With DFT-PBEsol, we obtain for Ba3CaSi8 (barium calcium silicide) (Cmmm) a volume of 23.5 Å³/atom.
As measured, ZnS (P63mc) has a volume of 19.81 Å³/atom (4-layer polytype, diffraction). Calculations on 4H-zinc sulphide (P63mc) with DFT-PBE yield a volume of 20.2 Å³/atom.